[PBE0@PBE] wurtzite ZnTe [P6₃mc], +3% biaxial strain in the (0001) plane: calculated band gap = 2.6 eV [experimental value: ZnTe (P63mc): band gap 2.3 eV (nanostructure, micro-photoluminescence of single nanowires at room temperature)]
[GGA-PBE] As1 Ga3 P1 Sb1 [Imm2] (remark: doubtful: the gap is so narrow that the bands may be crossed or inverted): calculated band gap = 0.1 eV
[GGA-PBEsol] Al-Co-Cu compound Al₂CoCu [P4/mmm], +1.6% uniaxial strain along [110]: calculated band gap = 0.0 eV
[revTPSS] Ca₂HfZrO₆ (calcium hafnium zirconium oxide) [P4/mmm]: calculated band gap = 3.6 eV
[PBE+D3(BJ)] Al1 As2 Ga5 P4 [Cm]: calculated band gap = 1.4 eV
[r2SCAN+rVV10] Mo₃ZrS₈ (molybdenum zirconium sulfide) [P6̄m2]: calculated band gap = 0.0 eV
[HSE06@PBE] SnCdO₂ (tin cadmium oxide) [P4mm]: calculated band gap = 1.1 eV
[PBE+D3(BJ)] Ge5 N8 Si1 [F4̄3m], -1% biaxial strain in the (001) plane: calculated band gap = 2.0 eV
[GGA-PBEsol] YPb₂TaO₆ (yttrium lead tantalum oxide) [P4/mmm], on the lattice of ScPb2TaO6: calculated band gap = 1.3 eV
[r²SCAN] Ge2 In2 S1 Te4 [Cm] (remark: doubtful: the gap is so narrow that the bands may be crossed or inverted): calculated band gap = 0.1 eV
[SCAN] As1 Nb2 P1 [Cc]: calculated band gap = 0.0 eV
[HSE] W3MoS8 [P-6m2]: calculated band gap = 1.4 eV [experimental value: Mo0.25W0.75S2 (alloy, P63/mmc): band gap 2.27 eV (1 layer, 300 K, scanning tunnelling spectroscopy)]
[revPBE] H1 O1 Rb1 [Cmcm], +2% biaxial strain in the (001) plane, other dimensions held (remark: doubtful: it relaxed to a cell whose proportions differ from the given one's by over 8%): calculated band gap = 2.7 eV
[GW (G₀W₀@PBEsol)] InAlN₂ (indium aluminum nitride) [P3m1], +1% biaxial strain in the (0001) plane, other dimensions held: calculated band gap = 1.9 eV [experimental value: Al0.5In0.5N (alloy, wurtzite, P63mc): optical gap 2.56 eV (film, sputtered on sapphire, degenerate n-type 10^20-10^21 cm-3, Burstein-Moss shifted)]
[WC] Ga3 P1 Sb2 [Imm2], -1.2% biaxial strain in the (010) plane: calculated band gap = 0.2 eV
[HSE06@PBE] BaPbSn₂O₆ (barium lead tin oxide) [P4/mmm], at 5 GPa: calculated band gap = 3.3 eV
[r²SCAN] ReNiP [Pnma]: calculated band gap = 0.0 eV
[HSE06@PBE] defect chalcopyrite HgAl₂Te₄: calculated band gap = 1.9 eV
[SCAN] Ta-W-Mo compound Ta₂WMo₂ [Fmmm], +1.6% uniaxial strain along [001]: calculated band gap = 0.0 eV
[AM05] Ga₅AlP₆ (gallium aluminum phosphide) [P3m1]: calculated band gap = 1.4 eV
[HSE06@PBE] Zn₄WO₇ (zinc tungsten oxide) [F4̄3m]: calculated band gap = 4.7 eV
[HSE] As4 In5 P1 [I4̄m2], +1.5% uniaxial strain along [110]: calculated band gap = 0.5 eV
[HSE06@PBE] Bi1 Li6 Sb1 [R3̄m], +1% biaxial strain in the (0001) plane: calculated band gap = 0.9 eV
[GGA-PBEsol] monoclinic NiWO₄, +3% uniaxial strain along [100], other dimensions held (remark: not the ground state): calculated band gap = 0.4 eV [experimental value: unstrained NiWO4 (monoclinic wolframite, P2/c): band gap 3.0 eV (powder, 300 K, optical absorption)]
[PBE+D3(BJ)] GaS (gallium sulfide) [P6̄m2]: calculated band gap = 1.5 eV [experimental value: GaS (P63/mmc): band gap 2.5 eV]
[GGA-PBEsol] Ca-Cd compound CaCd₂ [Imma], on the lattice of CaZn2: calculated band gap = 0.0 eV
[HSE06@PBE] WMoSe₄ (tungsten molybdenum selenide), 2D form: calculated band gap = 2.1 eV
[GGA-PBEsol] MgZn₄O₅ (magnesium zinc oxide) [C2/m], -0.5% biaxial strain in the (001) plane: calculated band gap = 1.4 eV [experimental value: Zn0.8Mg0.2O (alloy, wurtzite, P63mc): optical gap 3.75 eV (film, 300 K, nominal composition, Mg fraction 0.1725 by EDX, Tauc plot of absorption)]
[rSCAN] Cd₂AlIn₃O₈ (cadmium aluminum indium oxide) [R3̄m]: calculated band gap = 1.5 eV
[r²SCAN] Hf1 S2 Se2 Zr1, 2D form, +2% biaxial strain in its plane: calculated band gap = 1.2 eV
[GW (G₀W₀@PBE)] Ge1 Si1 [P3̄m1] (remark: doubtful: the step to a band edge, which was taken from another method's bands, may not hold here): calculated band gap = 0.6 eV [experimental value: Si0.5Ge0.5 (alloy, amorphous): optical gap 1.45 eV (film, hydrogenated a-Si,Ge:H, about 50 at.% Ge, glow discharge, Tauc plot)]
[r²SCAN] AgCuNiSn [Pmm2] (remark: doubtful: it relaxed to a cell whose proportions differ from the given one's by over 8%): calculated band gap = 0.0 eV